Task: estimate the HSE06 result for trigonal Zn<sub>2</sub>STe (#156) ([1-100]–[11-20] shear strain: +2.25%).
Answer: computed E<sub>g</sub>^dir 1.237 eV

Task: estimate the PBEsol result for tetragonal Sr<sub>2</sub>NbTiO<sub>6</sub> (#123) (under biaxial strain of +3% in the (001) plane).
Answer: density of electronic states g(E) within roughly 0.2 eV on either side of the Fermi level 0.217 states/eV per atom, E<sub>strained</sub> − E<sub>unstrained</sub> 26.66 meV atom⁻¹ and direction-averaged in-plane stress σ<sub>ip</sub> (positive for tension) 10.67 GPa

Task: estimate the r2SCAN result for cubic NbCo<sub>2</sub> (#227) (fixed MoCo<sub>2</sub> cell).
Answer: magnetic moment 1.07 μB per atom

Task: estimate the PBE+D3(BJ) result for trigonal CuBiNF (#156).
Answer: E<sub>form</sub> -0.16 eV atom⁻¹

Task: estimate the CHGNet 0.3.0 (machine-learned potential) result for trigonal VMoN<sub>2</sub> (#164) (under biaxial strain of +3% in the (0001) plane).
Answer: cell volume per atom 9.6 Å³ per atom

Task: estimate the rev-vdW-DF2 result for 6R-TaSe2 (R3m) (started as R3m (form 2)).
Answer: density of electronic states g(E) within roughly 0.2 eV on either side of the Fermi level 0.596 states/eV per atom

Q: What does GLLB-SC give for zabuyelite (Li<sub>2</sub>CO<sub>3</sub>) (under biaxial strain of -1.5% in the (100) plane)?
A: The computed band gap is 8.59 eV.
Measurements on unstrained Li2CO3 (C2/c) find an optical gap of 7.5 eV (roughly, between 7.1 and 7.6 eV by the onset's assumed shape, at 295 K, by reflection electron energy loss spectroscopy).

Task: estimate the r2SCAN result for cubic NiAs<sub>2</sub> (#225).
Answer: cell volume per atom 16.4 Å³ per atom
Experiment gives NiAs2 (Pnnm) a volume of 16.29 Å³/atom (diffraction).

Q: What does PBE+U give for monoclinic Ba<sub>2</sub>NiAs<sub>2</sub>O<sub>8</sub> (#12)?
A: The largest local spin magnetic moment μ<sub>spin</sub> is 1.800 Bohr magnetons.

Task: estimate the r2SCAN result for orthorhombic Sn<sub>4</sub>SiGe<sub>5</sub> (#44).
Answer: density of electronic states g(E) within roughly 0.2 eV on either side of the Fermi level 0.051 states/eV per atom

Q: What does optB88-vdW give for orthorhombic Ni<sub>4</sub>NbZrSi<sub>4</sub> (#65)?
A: The cell volume per atom is 13.6 Å³ per atom.

Task: estimate the WC result for 2H-SiC (#186) (-0.75% [11-20] uniaxial strain).
Answer: CBM effective mass 0.35 m0
When unstrained SiC (α, wurtzite, P63mc) is measured, the electron mass is 0.6 m_e.